Calculated properties

vdW-DF2 predicts that PdCrO$_2$ in R$\bar{3}$m has a bulk modulus of 151 GPa.

rVV10 gives CaZn$_2$ in Imma a bulk modulus of 45 GPa.

DFT-LDA gives γ′-trinickel aluminide in Pm$\bar{3}$m a bulk modulus of 222 GPa. When Ni3Al (Pm-3m) is measured, the bulk modulus is 174.3 GPa (γ').

optB88-vdW gives skutterudite iridium triarsenide a bulk modulus of 127 GPa. Experimentally, IrAs3 (Im-3) has a bulk modulus of 150 GPa (skutterudite).

PBE0 predicts that fluorite-type SrCl2 in Fm-3m has a bulk modulus of 36 GPa. When it is measured, the bulk modulus is 32.83 GPa (fluorite, 300 K, isothermal, from single-crystal constants, pulse ultrasonic elastic constants).

HSE06+D3 predicts that post-perovskite CaPtO$_3$ has a bulk modulus of 185 GPa.

PBEsol, Reuss's bound at 300 K, on the crystal relaxed again in that gives kieserite-type FeSO$_4$·H$_2$O a bulk modulus of 46 GPa. As measured, it has a bulk modulus of 45.2 GPa (high-pressure XRD).

SCAN gives tetragonal sodium tetrahydroborate in P4$_2$/nmc a bulk modulus of 25 GPa. In experiments on it, the bulk modulus is 22.2 GPa (tetragonal).

MS2 gives chalcopyrite ZGP in I$\bar{4}$2d a bulk modulus of 88 GPa. In the lab, it shows a bulk modulus of 79 GPa (energy-dispersive x-ray diffraction in a diamond anvil cell).

r2SCAN+rVV10 gives rubidium calcium trifluoride in Pm$\bar{3}$m a bulk modulus of 58 GPa. Experiment gives it a bulk modulus of 50.33 GPa (perovskite, 298 K, adiabatic, ultrasonic pulse).

MS2, Reuss's bound, as under hydrostatic pressure predicts that CoCO3 in R-3c has a bulk modulus of 126 GPa. Experiment gives it a bulk modulus of 125 GPa.

r2SCAN+rVV10 predicts that C49 zirconium disilicide has a bulk modulus of 133 GPa.